Simulation summary

crystal; symmetry; system; experiment; theory; remark; result
body-centered cubic columbium; -; -; volume 17.98 Å³/atom (diffraction); DFT (PBEsol); -; volume 17.4 Å³ per atom
tin platinum selenide (SnPtSe₄); -; two-dimensional (2D) nanosheet, +1.2% equibiaxial in-plane strain; -; rev-vdW-DF2; -; valence band maximum below the vacuum level 5.70 eV
SnSi2Ge3; P3m1; -; -; DFT (PBE); -; formation energy from the elements 0.09 eV/atom
sodium silver chromium fluoride (NaAg₂CrF₆); P2₁/c; -; -; PBE+U; -; "lattice parameter along the a axis 5.785 Å; lattice parameter b 5.881 Å; unit-cell parameter c 10.05 Å; conventional-cell β 125.1 degrees"
Ba3MnIrO6; R-3c; -; -; PBE+U; -; net magnetic moment μ 0.36 μB per atom
Mo-Rh-Ni-Al compound Mo₂RhNiAl₄; R-3m; -; -; WC; -; density of states N(E) averaged over approximately E_F ± 0.2 eV 1.116 states/eV per atom
CuVOTe; P4/nmm; -1% biaxial strain in the (001) plane; -; MACE-MPA-0 (machine-learned potential); -; "E_strained − E_unstrained 1.298 meV atom⁻¹; average in-plane normal stress (+ tensile, − compressive) -1.258 GPa"
lead silicide (Pb₃Si₇); R3m; -; -; r2SCAN meta-GGA; -; "calculated density 5.315 g cm⁻³; average nearest-neighbor distance 2.476 Å; lattice parameter along the a axis 4.156 Å; unit-cell parameter c 51.27 Å; average distance from the Pb site to its 4 nearest neighbors 2.621 Å"
CsGaOSe; Pmm2; -; -; DFT (PBEsol); -; volume 25.0 Å³ per atom
Co-Ag-Cu compound Co₂Ag₃Cu; P2/m; -; -; DFT (PBEsol); -; "lattice parameter along the a axis 4.757 Å; lattice parameter b 2.655 Å; unit-cell parameter c 6.612 Å; calculated density 10.06 g cm⁻³; average nearest-neighbor distance 2.565 Å; conventional-cell β 93.55 degrees"
strontium hafnium titanium oxide (Sr₃HfTi₂O₉); Cmmm; -; -; r2SCAN meta-GGA; -; formation energy from the elements -3.56 eV/atom
GaB5N3P3; P-6m2; -; -; PET-OMat-S (machine-learned potential); doubtful: it includes the strain energy of another functional's geometry; formation energy from the elements 0.17 eV/atom
FePt (iron platinum); R-3m; -; FePt (P4/mmm): volume 13.70 Å³/atom (diffraction); DFT (PBEsol); -; volume 13.5 Å³ per atom
2H-copper scandium oxide; P6₃/mmc; -; volume 12.74 Å³/atom (290 K, diffraction); SevenNet-l3i5+D3(BJ) (machine-learned potential); -; volume 12.7 Å³ per atom
M-type yttrium orthotantalate; -; -; YTaO4 (P2/c): volume 12.21 Å³/atom (diffraction); MACE-MPA-0+D3(BJ) (machine-learned potential); -; volume 12.4 Å³ per atom
stannite CuGaS₄Zn₂; -; -; -; r2SCAN meta-GGA; -; orientationally averaged effective hole mass (harmonic average) 0.544 m0